First-principles data

RbLi₂LaCl₆ (space group R-3)
functional: r²SCAN
remark: doubtful
mh* (harmonic average over directions): 1.847 m_e

Cs₂MoCl₄IBr (space group I4mm)
functional: r²SCAN
ρ_calc: 3.894 g/cm³
average distance from each atom to its closest neighbor: 2.751 Å
lattice constant a: 7.746 Å
lattice parameter c: 10.10 Å
average nearest-neighbor distance at the 6-coordinate Mo site: 2.486 Å

TiSn3SSe7 (space group Pm), -0.8% biaxial strain in the (001) plane
functional: r2SCAN+D3(BJ)
lattice constant a: 6.492 Å
lattice parameter b: 3.719 Å
lattice parameter c: 12.31 Å
ρ_calc: 5.526 g/cm³
average distance from each atom to its closest neighbor: 2.615 Å
shortest center-to-vertex distance in the Ti coordination polyhedron: 2.405 Å

Ge₃Se₂Te (space group P2/m)
functional: BEEF-vdW
calculated Eg: 0.00 eV

TaCu₆Al₅ (space group Cmmm), under biaxial strain of +2.4% in the (001) plane, other dimensions fixed
functional: optB86b-vdW
DOS within ~0.4 eV of EF: 0.413 states/eV per atom

Sn₂GeSiN₄ (space group I-4)
functional: r²SCAN
V/N: 13.8 A^3/atom

Ba₂LaBiO₆ (space group R-3)
functional: WC
remark: doubtful: it includes the strain energy of another functional's geometry
formation enthalpy: -2.43 eV per atom

Cd₄ZnHgSe₆ (space group P1)
functional: SevenNet-0+D3(BJ) (machine-learned potential)
lowest zone-centre optic mode frequency (negative when imaginary): 27.05 cm-1

η-AuSn4 (space group Ccce), +3% uniaxial strain along [010], other dimensions held
functional: r²SCAN
calculated Eg: 0.00 eV

Nb₂MoRu (space group P4/mmm)
functional: MACE-MPA-0 (machine-learned potential)
stiffness matrix element C44: 70.17 GPa
Poisson's ratio (Voigt–Reuss–Hill average): 0.337
speed of sound (longitudinal, polycrystalline): 6.288 km/s
shear sound speed (polycrystalline): 3.120 km/s
Debye temperature derived from elastic moduli: 409.6 K

VW₇ (space group P4/mmm)
functional: r²SCAN
bulk elastic modulus: 305 GPa

ScPt5P (space group P4/mmm)
functional: HSE
DOS within ~0.2 eV of EF: 0.132 states/eV per atom
GH: 81.44 GPa
modulus of elasticity (Hill average): 218.5 GPa
stiffness matrix element C11: 330.2 GPa
stiffness matrix element C12: 214.3 GPa
stiffness matrix element C13: 147.9 GPa

CV2 (space group P-3m1)
functional: GGA-PBEsol
Debye temperature derived from elastic moduli: 613.7 K
expt.: VC0.5 (alloy, orthorhombic, Pbcn): Debye temperature 490 K (calorimetric)

GeSi₄C₄Sn (space group Cm)
functional: r²SCAN
V/N: 13.0 A^3/atom

Ba₂GaFe₃O₈ (space group P3)
functional: HISS
remark: not the ground state
magnetic moment per atom: 1.07 μ_B/atom

In₂Ga₂Al₃Sb₇ (space group R3m)
functional: HSE
calculated minimum direct band gap: 0.700 eV

Fe₅CoNi₂ (space group I4/mmm)
functional: MEAM (force field)
stiffness matrix element C44: 82.71 GPa
Poisson's ratio (Voigt–Reuss–Hill average): 0.410

ordered GaI₀.₅Br₀.₅ (space group C2/m)
functional: HSE06+D3
calculated minimum direct band gap: 1.303 eV

Hf₂CN₄ (space group P-3m1), ε_biax = +1% in the (0001) plane
functional: GGA-PBEsol
CBM effective mass: 1.06 m_e

Zr₂Ta₃NbN₂ (space group P4mm)
functional: r²SCAN
lattice constant a: 3.322 Å
lattice parameter c: 11.15 Å
ρ_calc: 11.41 g/cm³
average distance from each atom to its closest neighbor: 2.304 Å
shortest center-to-vertex distance in the Nb coordination polyhedron: 2.805 Å
longest Nb bond length in the first coordination shell: 2.868 Å

thortveitite-type magnesium diarsenate (space group C2/m), +2% [010] uniaxial strain
functional: r²SCAN
longest O bond length in the first coordination shell: 1.714 Å
⟨ε⊥⟩: -0.640 %

Zn₃Hg₅Se₄Te₄ (space group Cm), P1 ordering, 58% unlike pairs
functional: PET-MAD-S 1.6 (machine-learned potential)
formation enthalpy: -0.39 eV per atom

CsCl-type rhodium aluminide, ε_biax = +0.75% in the (001) plane
functional: GGA-PBEsol
DOS within ~0.2 eV of EF: 0.330 states/eV per atom
average band velocity magnitude at EF: 5.048 10⁵ m/s
energy relative to the unstrained structure: 1.516 meV/atom
mean in-plane stress σ∥ (positive = tensile): 2.592 GPa

zinc blende mercury monoxide
functional: r2SCAN-L
remark: doubtful: it includes the strain energy of another functional's geometry
total-energy difference E − E_Pnma: 130.4 meV/atom

MnRu3Al2 (space group P4/mmm)
functional: GGA-PBEsol
remark: not the ground state
lowest zone-centre optic mode frequency (negative when imaginary): 135.6 cm-1

molybdenum(IV) telluride (MoTe₂) (space group P-6m2)
functional: mBEEF
remark: doubtful: it includes the strain energy of another functional's geometry
formation enthalpy: -0.29 eV per atom
expt.: MoTe2 (P21/m): formation enthalpy -84 kJ/mol, or -0.2902 eV/atom (powder, 298.15 K, quoted from O'Hare and Hope)

AuInGeSe₂S₂ (space group C2), -1.6% [100] uniaxial strain
functional: GLLB-SC
CBM effective mass: 0.15 m_e

Ba₂ScBiN₆ (space group P4/mmm), under uniaxial strain of +2.4% in the [110] direction, other dimensions fixed
functional: MGGAC
calculated Eg: 0.00 eV

HoIn₂O₄Cl (space group P4/mmm), at the lattice parameters of HoBi₂O₄Cl
functional: GGA-PBEsol
DOS within ~0.2 eV of EF: 0.855 states/eV per atom
DOS spin polarization near EF: -96.69 %
maximum local spin moment: 3.895 μB

PbZn₃S₂Se₂ (space group Cmm2)
functional: PBEsol+D3(BJ)
remark: doubtful: it relaxed to a cell whose proportions differ from the given one's by over 8%
CBM effective mass: 0.23 m_e

UIrGa5 (space group P4/mmm)
functional: r²SCAN
DOS within ~0.2 eV of EF: 0.419 states/eV per atom

CaAgGa₃ (space group I-4m2)
functional: PET-MAD-S 1.6 (machine-learned potential)
stiffness matrix element C44: 36.53 GPa
Poisson's ratio (Voigt–Reuss–Hill average): 0.280
speed of sound (longitudinal, polycrystalline): 4.229 km/s
shear sound speed (polycrystalline): 2.339 km/s
Debye temperature derived from elastic moduli: 286.8 K